tetragonal B₂NP in P4̄m2, tetragonal | RPBE (remark: without LO-TO splitting) | ω_max(Γ) 912 cm^-1
tetragonal Zr₂CN in P4/mmm, tetragonal, ε_[100] = +0.75%, uniaxial | PET-MAD-S 1.6 (machine-learned potential) (remark: without LO-TO splitting) | ω_max(Γ) 479 cm^-1
NiSi2 in Fm-3m, +3% biaxial strain in the (001) plane | PET-MAD-S 1.6 (machine-learned potential) (remark: without LO-TO splitting) | ω_max(Γ) 357 cm^-1
orthorhombic Mn₆Pt₅Ni in Pmmm, orthorhombic | PET-OMat-S (machine-learned potential) (remark: without LO-TO splitting) | ω_max(Γ) 257 cm^-1
monoclinic ordered Ge₀.₁₂₅Si₀.₈₇₅ in Pm, monoclinic, ε_[001] = -1.2%, uniaxial | DFT (r2SCAN) (remark: without LO-TO splitting) | ω_max(Γ) 512 cm^-1
trigonal MnPt₂Ni₉ in P3̄m1, trigonal | SevenNet-l3i5 (machine-learned potential) (remark: without LO-TO splitting) | ω_max(Γ) 264 cm^-1
cubic LiYCu₄ in F4̄3m, cubic | MACE-MPA-0 (machine-learned potential) (remark: without LO-TO splitting) | ω_max(Γ) 261 cm^-1
tetragonal ordered CoGa₀.₅Al₀.₅ in P4/mmm, tetragonal, ε_[110] = +2%, uniaxial | DFT-PBEsol (remark: without LO-TO splitting) | ω_max(Γ) 365 cm^-1
NbSe2, sheet, +1% biaxial strain in its plane | GFN1-xTB (tight binding) (remark: without LO-TO splitting) | ω_max(Γ) 257 cm^-1
cubic Ru₂AsSi in Fm3̄m, cubic | SevenNet-l3i5 (machine-learned potential) (remark: without LO-TO splitting) | ω_max(Γ) 205 cm^-1
cubic HfSiO₄ in F4̄3m, cubic | DFT (LDA) (remark: without LO-TO splitting) | ω_max(Γ) 1089 cm^-1; vs observed: HfSiO4 (I41/amd): highest zone-centre phonon = 1022 cm⁻¹ (powder, Raman spectroscopy)
orthorhombic ordered In₀.₅Ga₀.₅As₀.₅Sb₀.₅ in Pmm2, orthorhombic | DFT-PBE (remark: without LO-TO splitting) | ω_max(Γ) 236 cm^-1